Calculations on CuBa2O3 [Immm] (+0.75% biaxial strain parallel to (001)) with HSE06 yield a volume of 17 Å³ per atom.
In the lab, LaNi2Si (R-3m) shows a volume of 17.63 Å³/atom (293 K, diffraction). Calculations on LaNi2Si [R-3m] with HISS yield a volume of 17 Å³ per atom.
Calculations on Ge4SnSSe4 [R3m] with PET-MAD-S 1.6 (machine-learned potential) (remark: doubtful: it relaxed to a cell whose proportions differ from the given one's by over 8%) yield a volume of 24 Å³ per atom.
With HSE06, we obtain for Cu3Te [Pm-3m] a volume of 15 Å³ per atom.
As measured, unstrained TiNiO3 (R-3) has a volume of 10.08 Å³/atom (diffraction). With HSE06, we obtain for ilmenite TiNiO3 [R-3] (+3% axial strain in the [1-100] direction) (remark: not the ground state) a volume of 10 Å³ per atom.
Calculations on ZrTi2Mg [P4mm] with r2SCAN yield a volume of 20 Å³ per atom.
Calculations on H [I4/mmm] with MACE-MPA-0+D3(BJ) (machine-learned potential) yield a volume of 10 Å³ per atom.
Calculations on Tl2HgSiSe4 [I-42m] (at 0.5 GPa) with PBEsol yield a volume of 26 Å³ per atom.
Calculations on Zn3SnSe4 [R3m] with CAM-B3LYP yield a volume of 26 Å³ per atom.
Calculations on Zr3SSeTe4 [P3m1] (-2% biaxial strain parallel to (0001)) with rVV10 yield a volume of 28 Å³ per atom.
Calculations on Ni2ZrSc [Cmmm] with PET-OMat-S (machine-learned potential) yield a volume of 16 Å³ per atom.
With HSE12s, we obtain for Cr3N [P6322] a volume of 10 Å³ per atom.
Calculations on NbCu3Se3Te [R3m] with PBEsol yield a volume of 23 Å³ per atom.
With EAM (force field), we obtain for Ti3PtTa2 [R-3m] a volume of 18 Å³ per atom.
Calculations on ZnAu2La3 [P4/mmm] with r2SCAN yield a volume of 27 Å³ per atom.
With rVV10, we obtain for V2TiS4Se2 [P-3m1] a volume of 19 Å³ per atom.
With PET-OMat-S (machine-learned potential), we obtain for Si5C [P3m1] a volume of 17 Å³ per atom.
Calculations on RbScGeCl6 [P312] (-0.75% biaxial strain in the (10-10) plane) with r2SCAN yield a volume of 31 Å³ per atom.
Calculations on AuAgRh2Hf8 [I4/mmm] (-1% biaxial strain parallel to (110)) with r2SCAN yield a volume of 19 Å³ per atom.
Calculations on Ir5Ta [Cmmm] (-0.75% biaxial strain parallel to (001)) with HSE06 yield a volume of 14 Å³ per atom.
With PET-OMat-S (machine-learned potential), we obtain for SnGeSi6 [Amm2] a volume of 22 Å³ per atom.
With PBEsol, we obtain for Sc2O2Se [P-3m1] a volume of 14 Å³ per atom.
With HSE06+D3, we obtain for BrCl [Cmcm] (-0.5% biaxial strain parallel to (100)) a volume of 33 Å³ per atom.
Calculations on HfTi2S6 [P-31m] (-1.5% biaxial strain in the (0001) plane) with PET-MAD-S 1.6+D3(BJ) (machine-learned potential) yield a volume of 20 Å³ per atom.
Calculations on BiNa2KBr6 [R3] (+1.6% biaxial strain parallel to (0001)) with LDA yield a volume of 31 Å³ per atom.
Experiment gives InTe (Fm-3m) a volume of 29.22 Å³/atom (diffraction). With optB88-vdW, we obtain for InTe [C2/m] a volume of 36 Å³ per atom.
With LDA, we obtain for GaSb3As4 [P-3m1] a volume of 23 Å³ per atom.
Experiment gives MgF2 (P42/mnm) a volume of 10.87 Å³/atom (diffraction). With PET-MAD-S 1.6+D3(BJ) (machine-learned potential), we obtain for MgF2 [Pbcn] a volume of 11 Å³ per atom.
With MEAM (force field), we obtain for Fe2Mn [Cmcm] (-2.4% biaxial strain parallel to (100)) a volume of 12 Å³ per atom.
Experimentally, Sc2O3 (Ia-3) has a volume of 11.96 Å³/atom (diffraction). With HSE06, we obtain for Sc2O3 [R-3] a volume of 12 Å³ per atom.
With optB88-vdW, we obtain for Ti2PbO5 [Pmmn] a volume of 14 Å³ per atom.
With PET-MAD-S 1.6 (machine-learned potential), we obtain for Al2Pt3Sc [P4/mmm] a volume of 15 Å³ per atom.